crystal; space group; system; measured; method; remark; result
Ga2PSb; P-4m2, tetragonal; on the lattice of Ga2AsSb; -; SevenNet-l3i5 (machine-learned potential); -; "Hill shear modulus 27.78 GPa; Young's modulus E in the Hill approximation 67.52 GPa; C11 79.70 GPa; C12 18.01 GPa; C13 24.54 GPa; C33 63.06 GPa"
TaNbC2; P-6m2; +1.6% biaxial strain in the (0001) plane; -; PBE; -; out-of-plane strain ε⊥ for the (0001) orientation -0.515 %
titanium dioxide-II; -; -0.5% uniaxial strain along [001]; -; rigid-ion Morse (force field); -; min. optical phonon freq. at Γ (imag. as negative) 220.8 cm-1
Hg5Se2Te3; I-4m2; -; -; PBE; -; "Hill shear modulus 12.84 GPa; Young's modulus E in the Hill approximation 34.52 GPa; C11 59.56 GPa; C12 20.44 GPa; C13 31.89 GPa; C33 45.23 GPa"
Sr2HfSnO6; P4/mmm; -; -; PBE; -; theoretical direct band gap 2.865 eV
octalithium stannate; R-3, rhombohedral; -; -; PBE+U; doubtful; harmonic mean of the directional hole effective masses 2.314 m_e
AlGa3In4N8; Pm, monoclinic; +2% biaxial strain in the (001) plane; -; PBE; -; "largest Al–ligand distance in the first coordination shell 1.998 Å; out-of-plane strain ε⊥ for the (001) orientation -1.587 %"
In3P2Sb; Imm2, orthorhombic; -; In3P2Sb (alloy, F-43m): highest zone-centre phonon 295 cm⁻¹ (film, room-temperature Raman scattering); MACE-MPA-0 (machine-learned potential); without LO-TO splitting; highest Γ-point phonon frequency 309 cm-1
orthorhombic tridymite (silica); C2221, orthorhombic; -; a = 5.034, b = 8.755, c = 8.212 Å (diffraction, on the paper's own axes), density 2.26 g/cm³ (α-tridymite); PBEsol; -; "unit-cell parameter a 5.001 Å; length of lattice vector b 8.877 Å; cell length c 8.315 Å; mass per unit volume 2.162 g cm⁻³; ⟨dNN⟩ 1.615 Å; minimum distance from Si to any other atom 1.610 Å"
ZnMgO2; R3m, rhombohedral; -1.2% biaxial strain in the (0001) plane; -; PBEsol+D3(BJ); -; "strain energy per atom 2.975 meV/atom; mean in-plane normal stress in the tension-positive convention -3.158 GPa"
Al4SbP3; P-43m; on the lattice of Al4AsP3; -; PET-MAD-S 1.6 (machine-learned potential); -; "polycrystalline longitudinal elastic wave velocity vl 6.800 km s⁻¹; polycrystalline transverse sound velocity 3.605 km s⁻¹; Debye temperature from elastic wave velocities 434.2 K"
LaLi3; P4/mmm, tetragonal; -; -; PBEsol; -; min. optical phonon freq. at Γ (imag. as negative) -125.2 cm-1
ZrAl2SrO6; R32, rhombohedral; -; -; r2SCAN; -; theoretical band gap 3.94 eV
FeRuBi2O6; R3, rhombohedral; -; -; revTPSS; -; "electronic density of states near the Fermi level (within about 0.2 eV) 0.571 states/eV per atom; DOS spin polarization near EF 45.57 %; largest single-site spin moment (m_max) 3.780 Bohr magnetons"
MoSeTe; R3m, rhombohedral; -2.4% biaxial strain in the (0001) plane; -; LDA; without LO-TO splitting; highest Γ-point phonon frequency 329 cm-1
cubic rhenium trioxide; -; -; a = 3.734 Å (simple cubic); PBEsol; doubtful; unit-cell parameter a 3.768 Å
CuAgCl2; P3m1, trigonal; -2.4% biaxial strain in the (0001) plane; -; PBE0; -; theoretical direct band gap 2.706 eV
C15 V2Ta; -; -1.6% uniaxial strain along [111]; unstrained V2Ta (Fd-3m): volume 15.29 Å³/atom (diffraction); PBEsol; -; atomic volume 14.6 Å^3/atom
HfTiVN3; P-3m1; P-3m1 order with 33% unlike pairs; -; r2SCAN; -; atomic volume 10.0 Å^3/atom
rhombohedral antimony; -; +2% biaxial strain in the (0001) plane; unstrained Sb (R-3m): highest zone-centre phonon 150.8 cm⁻¹ (single crystal, 290 K, femtosecond pump-probe reflectivity); PBEsol; without LO-TO splitting; highest Γ-point phonon frequency 130 cm-1
dinickel germanide; P63/mmc, hexagonal; -; -; r2SCAN; -; electronic density of states near the Fermi level (within about 0.2 eV) 0.582 states/eV per atom
tantalum nitride; P63mc, hexagonal; -; -; r2SCAN; -; "C13 215.0 GPa; C33 549.1 GPa; C44 57.32 GPa; Poisson's ratio (Voigt–Reuss–Hill average) 0.364; polycrystalline longitudinal elastic wave velocity vl 5.427 km s⁻¹; polycrystalline transverse sound velocity 2.513 km s⁻¹"
CuPt; P-6m2, hexagonal; -; -; PW91; -; theoretical band gap 0.00 eV
NaPd4Sb2; R-3m; -; -; PBEsol; -; electronic density of states near the Fermi level (within about 0.2 eV) 0.500 states/eV per atom